Simulation summary

perovskite YRuO3 | r²SCAN (remark: without LO-TO splitting) | highest Γ-point phonon frequency 582 cm-1
Pd2SiGeS8 (P-1) | SCAN+rVV10 | computed E_gap 0.78 eV
Ga6ScAlO12 (R-3) | PBEsol | electron effective mass m* 0.27 m_0
W3MoC4 (Pmm2, no. 25) | PBEsol | DOS near E_F (about ±0.2 eV) 0.173 states/eV per atom | Hill-averaged shear modulus G_H 287.0 GPa | VRH Young's modulus 694.7 GPa | Poisson's ratio (Hill) 0.210 | polycrystalline P-wave velocity 7.455 km/s | polycrystalline shear wave velocity 4.515 km/s
VNb (P4/nmm, no. 129) | HSE06 | E_form 0.06 eV/atom
SrAu2InSn (Imm2, no. 44) | PBEsol | DOS near E_F (about ±0.2 eV) 0.409 states/eV per atom | Hill-averaged shear modulus G_H 13.66 GPa | VRH Young's modulus 38.34 GPa | Poisson's ratio (Hill) 0.403 | polycrystalline P-wave velocity 2.929 km/s | polycrystalline shear wave velocity 1.182 km/s
MgIn3O (Pm-3m) | LDA | E_form -0.31 eV/atom
Lu4Te3SeS3 (C2) | AK13 | direction-averaged hole mass m_h (harmonic mean) 0.754 m_0
MgSc2SiN4 (I-42m, no. 121) | RPA@r2SCAN | E_form -1.40 eV/atom
AgZnBi (C2/m) | AM05 | computed E_gap 0.00 eV
CaWSe4 (I4_1/a, no. 88) | r²SCAN | E_form -0.82 eV/atom
LiAg3TiSe4 (P-43m, no. 215) | PBEsol | softest optical mode frequency at q = 0 (negative if unstable) 32.99 cm-1 | direction-averaged optical dielectric constant 6.898 | long-wavelength refractive index n_∞ averaged over polarisation directions 2.626 | n_e − n_o 0.000
Y2Zr2GeSi (P4mm) | PBEsol | out-of-plane (c-axis) ρλ product 28.48 10⁻¹⁶ Ω m² | Poisson's ratio (Hill) 0.278 | polycrystalline P-wave velocity 5.126 km/s | polycrystalline shear wave velocity 2.842 km/s | Θ_D (elastic) 335.5 K
VTe2 (P-3m1), +3.6% shear strain between [1-100] and [0001] | HSE06+D3(BJ) | softest optical mode frequency at q = 0 (negative if unstable) 103.9 cm-1
Fe3Ni2 (C2/m, no. 12) | optB86b-vdW (remark: doubtful: it includes the strain energy of another functional's geometry) | E_form 0.03 eV/atom
BaS2O6 (R3) | SCAN+rVV10 | volume per atom 18.5 A^3/atom
Rb2ScInBr6 (R-3, no. 148) | PBEsol | E_form -1.66 eV/atom
AlCoRhNi (Pmmm) | PBEsol+SOC | DOS near E_F (about ±0.2 eV) 1.315 states/eV per atom | max. atomic spin moment m_s 1.386 μ_B | largest orbital moment magnitude on any atom 0.090 μ_B
TaAs2 (P-1, no. 2) | GAM | volume per atom 17.8 A^3/atom
Ba3As2Bi (P-62m, no. 189) | PET-OMAD-S+D3(BJ) (machine-learned potential) (remark: without LO-TO splitting) | highest Γ-point phonon frequency 193 cm-1
monoclinic Ga2Se3, +1.6% biaxial strain in the (001) plane, other dimensions held | PBEsol | softest optical mode frequency at q = 0 (negative if unstable) 50.73 cm-1
TaS2 (R-3m, no. 166), -1.6% biaxial strain in the (0001) plane | r2SCAN+D3(BJ) | DOS near E_F (about ±0.2 eV) 0.455 states/eV per atom | average Fermi velocity 5.662 10⁵ m/s | E_strain 6.701 meV atom⁻¹ | average in-plane stress (σ_xx + σ_yy)/2 (tensile > 0) -3.551 GPa
RuSi (F-43m, no. 216) | HSE06 | computed E_gap 0.58 eV; vs expt.: RuSi (P213): band gap = 0.26 eV (electrical transport)
TaMo5 (Cmmm, no. 65) | RPA@r2SCAN (remark: doubtful: it includes the strain energy of another functional's geometry) | E_form -0.10 eV/atom